DFT results

| formula | symmetry | system | method | remark | result | measured |
|---|---|---|---|---|---|---|
| Y2Zr3Si4 | P21/c | - | r2SCAN meta-GGA | - | total magnetic moment per atom 0.00 μB per atom | - |
| Sr2Cu2ZrS5 | C2/m | - | r²SCAN with independent particles and HSE06's gap, at long wavelengths | - | long-wavelength birefringence in the independent-particle approximation 0.325; zero-frequency IPA refractive index n(0) 2.75 | - |
| CuNb2Te4 | P21/m | - | r²SCAN+rVV10 | - | ρ 7.40 g cm⁻³; cohesive energy Ec 4.41 eV/atom; DOS(EF) 0.416 per eV per atom | - |
| B20 PdAl(110) slab | - | - | r2SCAN meta-GGA | - | surface energy per unit area 1.84 J m-2 | - |
| SrSi2 | P6/mmm | - | r2SCAN meta-GGA | - | rms group velocity of electrons at the Fermi energy 7.38 10⁵ m/s; ħω_p,a 6.89 eV; intraband plasma frequency for b-axis polarisation 6.89 eV; c-axis plasma energy ħω_p 3.30 eV | - |
| Sr3Si2As4 | C2/c | - | r2SCAN meta-GGA | - | lattice thermal conductivity κa at 300 K from r2SCAN BTE calculations 3.21 W m-1 K-1; lattice thermal conductivity along the b axis at 300 K (BTE, r2SCAN) 2.66 W m-1 K-1; c-axis lattice thermal conductivity at 300 K from the Boltzmann transport equation with r2SCAN 3.12 W m-1 K-1; MFP below which phonons contribute 50% of κ_lat at 300 K (r²SCAN, BTE) 32.7 nm; mean κ_lat at 300 K with no phonon–isotope scattering (r2SCAN phonon BTE) 3.16 W m-1 K-1; four-phonon scattering fraction for heat-carrying modes at 300 K from the Boltzmann transport equation with r2SCAN 8.6 % | - |
| FeV2O6 | C2/c | - | HSE06, on the structure from r²SCAN+U | - | electronic contribution to the relative permittivity at the HSE06 level 4.30 | - |
| Sc3Sb2Se | P-3m1 | - | r2SCAN meta-GGA | - | E_form -1.34 eV/atom | - |
| SrMgCr(PO4)2 | P-1 | - | HSE06 hybrid DFT | with a line 85% as strong at 1070 cm⁻¹ | HSE06 frequency of the most intense IR mode 1020 cm⁻¹ | - |
| weberite-type Sm3TaO7 | C2221 | - | r²SCAN+rVV10 | 4f moments left out | total magnetic moment per atom 0.00 μB per atom | - |
| Ga3SiCN3 | P3m1 | - | an optimally tuned hybrid with spin-orbit coupling | - | calculated VBM–CBM gap 3.81 eV | - |
| TaBr4Cl(1-10) slab | P-1 | - | r2SCAN meta-GGA | - | surface energy per unit area 0.03 J m-2 | - |
| Mn3Fe3(PO4)4 | P21 | - | r2SCAN meta-GGA | - | shear modulus 34 GPa; Young's modulus E 91 GPa | - |
| FeAs4 | C2221 | - | r2SCAN meta-GGA | - | total magnetic moment per atom 0.00 μB per atom | - |
| Be2PbSiAs4 | I-4 | temperature: 300, mass of: Pb, mass: 118.7 | Boltzmann equation in r²SCAN, with Pb's mass set to 118.7 | without scattering by electrons | κl,avg (300 K, BTE, r2SCAN, mass of one element modified) 26.69 W m-1 K-1; phonon thermal conductivity κph in the highest-κ direction at 300 K, from the Boltzmann equation with r2SCAN and a modified mass for one element 28.54 W m-1 K-1; lowest directional κL at 300 K (r2SCAN, phonon BTE, mass of one element altered) 22.98 W m-1 K-1; r2SCAN-BTE phonon thermal conductivity anisotropy factor (highest/lowest direction) at 300 K after changing the atomic mass of one element 1.24; isotopically pure average lattice thermal conductivity at 300 K (r2SCAN, BTE, one element's mass changed) 26.79 W m-1 K-1; κph,a (300 K, r2SCAN BTE, modified mass for one atomic species) 28.54 W m-1 K-1 | - |
| stannite CuZn2InSe4 | - | - | a photodiode's simulation (drift-diffusion, with HSE06's gap and carriers and r²SCAN's spectrum) | for evenly absorbed light, since the calculation absorbs none | bandwidth (BW) as a photodiode 4.99 GHz; saturation current density J_sat 788.8 A/cm² | - |
| SrBi2Te4 | R-3m | - | HSE06 hybrid DFT | - | calculated direct gap Eg^dir 1.12 eV; calculated Eg (with SOC) 0.08 eV | - |
| Ta5S2 | I4/mmm | - | rev-vdW-DF2 | - | total magnetic moment per atom 0.00 μB per atom | - |
| Sr2CoNiGe2N | Cm | - | r2SCAN meta-GGA | - | ρ 5.72 g cm⁻³; formation energy ΔEcp relative to the most competing phases 56 meV/atom; cohesive energy Ec 4.18 eV/atom; DOS(EF) 0.50 per eV per atom | - |
| SrNi2V2O8 | I41cd | - | r²SCAN+U, with HSE06's ε∞ | - | static dielectric constant κ 12.3 | - |
| Li2V4O11 | C2 | - | DD-r²SCANH | - | minimum direct energy gap less the fundamental gap with the dielectric-dependent hybrid DD-r²SCANH 0.48 eV | - |
| A15 Ta3Sb(110) slab | - | - | r2SCAN meta-GGA | - | work function Φ 4.26 eV | - |
| pseudobrookite magnesium dititanate | - | - | r²SCAN+U | - | volume per atom 11.4 Å³/atom | volume = 11.37 Å³/atom (diffraction) |
| Mg3MnNi8 | R3m | (11-20) surface | r2SCAN meta-GGA | - | work function Φ 4.14 eV | - |